akimotoite (MgSiO₃), (112̄0)-oriented surface, 7.1 Å film by HSE06@PBE => computed band gap Eg 5.4 eV [expt.: bulk MgSiO3 (enstatite, Pbca): band gap = 8.8 eV (300 K, normal-incidence specular reflectance)]
Fe₄Co₃Pd [Im3̄m], neutral Co vacancy, 32-atom cell, from the pure elements by SevenNet-l3i5 (machine-learned potential) => formation enthalpy 1.5 eV
TaVO₅ [P2₁/m], (010)-oriented surface, 3.7 Å film by r2SCAN meta-GGA => average nearest-neighbour interatomic distance 1.761 Å, slab thickness between the outermost nuclei 2.213 Å, minimum nearest-neighbour distance 1.626 Å
HfZrSn₂O₈ [P222] by GGA-PBE => conduction-band effective mass 0.44 mₑ
PdSe₂ [Pa3̄], (001)-oriented surface, 12.2 Å film by DFT-LDA => surface formation energy 0.5 J m-2
Si₂N₂O [Cmc2₁], (010)-oriented surface, 11.0 Å film by PBE0@PBE => CBM depth below vacuum 2.6 eV
BN [P-6m2], sheet, 1 layer by DFT-LDA => computed direct band gap 4.550 eV [expt.: BN (hexagonal (layered), P63/mmc): smallest direct gap = 6.42 eV (film, 300 K, photocurrent excitation spectroscopy)]
graphite (C) [P63/mmc], sheet, 1 layer by DFT-LDA (remark: doubtful) => work function 4.5 eV [expt.: C (graphene monolayer, P63/mmc): work function = 4.63 eV (monolayer, ultraviolet photoelectron spectroscopy)]
alpha-GeSe by rev-vdW-DF2 => length of lattice vector a 11.12 Å, b lattice parameter 3.904 Å, cell parameter along the c axis 4.355 Å, crystallographic density Dx 5.326 g/cm³, average nearest-neighbour interatomic distance 2.576 Å, average interlayer spacing 5.561 Å [expt.: a = 10.84 Å (orthorhombic layered alpha phase, powder, Pnma setting, X-ray diffraction reference card, on the paper's own axes), density = 5.6 g/cm³ (orthorhombic, 298 K)]
CuZnAl₄ [I422], Cd atom occupying a Cu lattice site, 1 in 4 by GGA-PBEsol => density of electronic states g(E) within roughly 0.4 eV on either side of the Fermi level 0.283 states/eV per atom
Sn₄GeSeTe₄ [Cm] by HSE06@PBE => computed HOMO-LUMO gap 0.176 eV
BaTaO3 [Pm-3m] by PBEsol+SOC => density of electronic states g(E) within roughly 0.4 eV on either side of the Fermi level 0.231 states/eV per atom
TlGaSe₂ [I4/mcm] by r2SCAN meta-GGA => computed band gap Eg 0.9 eV [expt.: TlGaSe2 (C2/c): band gap = 1.93 eV (indirect)]
In₂Ga₂Al₂Sb₅As [Pm] by GGA-PBEsol => E_f -0.1 eV/atom
KRb₅F₆ [C2/m] by GGA-PBEsol => transverse acoustic velocity vT in polycrystalline form 1.999 km s⁻¹, ΘD (elastic) 238.6 K
Ga₃Al₃As₄P₂ [P1] by GGA-PBEsol => average electronic part of the relative permittivity 10.66, polarization-averaged long-wavelength refractive index 3.265
InAlNSb [P3m1], (11-20) surface, 5.8 Å film by GGA-PBE (remark: doubtful: it includes the strain energy of another functional's geometry) => surface formation energy 0.3 J m-2
ilmenite-type MgSnO₃, Li atom occupying a Mg lattice site, 1 in 8 by r2SCAN meta-GGA => substitution energy 4.4 eV
Sc₃InAlN₅ [R3m], O atom occupying a N lattice site (site 5 of 5), 20% O by GGA-PBEsol => length of lattice vector a 3.120 Å, cell parameter along the c axis 40.20 Å, mean dopant–neighbour distance over the 6 closest atoms 2.372 Å, ΔV_atom/V_atom 3.593 %
PdSeS [Pca2₁], (100)-oriented surface, 8.8 Å film by GGA-PBE => valence band maximum below the vacuum level 5.2 eV
antifluorite Li₂O, (111)-oriented surface, 10.7 Å film by r2SCAN meta-GGA (remark: doubtful: it includes the strain energy of another functional's geometry) => surface formation energy 0.7 J m-2
LiAlO2 [P41212], neutral Al interstitial, 32-atom cell by GGA-PBE => total spin moment ms of the cell 1 μB, maximum site-projected spin moment 0.218 μB
RbKCu₆S₄ [Cm] by GGA-PBEsol (remark: doubtful) => orientationally averaged effective hole mass (harmonic average) 0.705 mₑ
GaAlO₃ [R3̄], (0001)-oriented surface, 13.4 Å film by GGA-PBE => surface formation energy 0.9 J m-2
Sc₃InN₄ [R3̄m], neutral N vacancy (next to 3 In and 3 Sc), 32-atom cell, from the pure elements by GGA-PBE (remark: doubtful: it includes the strain energy of another functional's geometry) => formation enthalpy 2.2 eV
W₂C [Pbcn], (010)-oriented surface, 12.1 Å film by RPBE => density of electronic states g(E) within roughly 0.2 eV on either side of the Fermi level 0.531 states/eV per atom
As2SSeBr2 [P21/m] by MACE-MPA-0+D3(BJ) (machine-learned potential) (remark: doubtful: it relaxed to a cell whose proportions differ from the given one's by over 8%) => mean atomic volume 27 Å³ per atom
B₂CTe [P3m1] by rev-vdW-DF2 => length of lattice vector a 3.098 Å, cell parameter along the c axis 6.166 Å, crystallographic density Dx 5.224 g/cm³, average nearest-neighbour interatomic distance 1.807 Å, average interlayer spacing 6.165 Å
Nb2CN [P3m1], (11-20) surface, 5.0 Å film by GGA-PBE => computed band gap Eg 0.0 eV
SnGeSeS₃ [Pm] by DFT-LDA (remark: doubtful: the gap is so narrow that the bands may be inverted) => conduction-band effective mass 0.37 mₑ
PtNiGeSi [Pmc2₁], (010)-oriented surface, 17.7 Å film by GGA-PBE => work function 4.5 eV
Zr₂TiSiO₈ [I4̄m2] by GGA-PBE => single-crystal elastic constant C33 398.9 GPa, single-crystal elastic constant C44 53.76 GPa, highest zone-center phonon frequency of the computed cell 918.9 cm-1, Hill-averaged Poisson ratio 0.337, aggregate compressional wave velocity VP 8.028 km s⁻¹, transverse acoustic velocity vT in polycrystalline form 3.985 km s⁻¹